Simulation summary

Mg2VO4 in I41/amd
functional: PBEsol+U
remark: without LO-TO splitting
highest Γ-point phonon frequency: 761 1/cm

foordite Nb₂O₆Sn
functional: DFT-r2SCAN
remark: without LO-TO splitting
highest Γ-point phonon frequency: 894 1/cm

α-MnMoO₄
functional: r2SCAN+U
remark: without LO-TO splitting
highest Γ-point phonon frequency: 951 1/cm
experiment: highest zone-centre phonon = 944 cm⁻¹ (powder, Raman spectroscopy)

B₂GdLi₃O₆ in P2₁/c, monoclinic
functional: DFT-r2SCAN
remark: without LO-TO splitting
highest Γ-point phonon frequency: 1379 1/cm

CaO₆SrTiZr in F4̄3m, cubic
functional: DFT-r2SCAN
remark: has imaginary modes; without LO-TO splitting
highest Γ-point phonon frequency: 875 1/cm

HgCd2S3 in Cc
functional: r2SCAN+rVV10
remark: without LO-TO splitting
highest Γ-point phonon frequency: 299 1/cm

Fe₃O₄ in Imma, orthorhombic
functional: PBEsol+U
remark: has imaginary modes; without LO-TO splitting
highest Γ-point phonon frequency: 653 1/cm
experiment: Fe3O4 (cubic spinel (above Verwey transition), Fd-3m): highest zone-centre phonon = 670 cm⁻¹ (single crystal, 150 K, polarized Raman scattering)

Ca₂P₂Sr in P3̄m1, trigonal
functional: r2SCAN+rVV10
remark: without LO-TO splitting
highest Γ-point phonon frequency: 270 1/cm

cubic F₆GeRb₂
functional: DFT-r2SCAN
remark: without LO-TO splitting
highest Γ-point phonon frequency: 603 1/cm

O₃Pb₂ in R3̄, rhombohedral
functional: DFT-r2SCAN
remark: without LO-TO splitting
highest Γ-point phonon frequency: 557 1/cm

FeO₆RhSr₃ in R3̄c, rhombohedral
functional: r2SCAN+U
remark: without LO-TO splitting
highest Γ-point phonon frequency: 623 1/cm

Br₄CsFe in Pnma, orthorhombic
functional: r2SCAN+U+rVV10
remark: has imaginary modes; without LO-TO splitting
highest Γ-point phonon frequency: 314 1/cm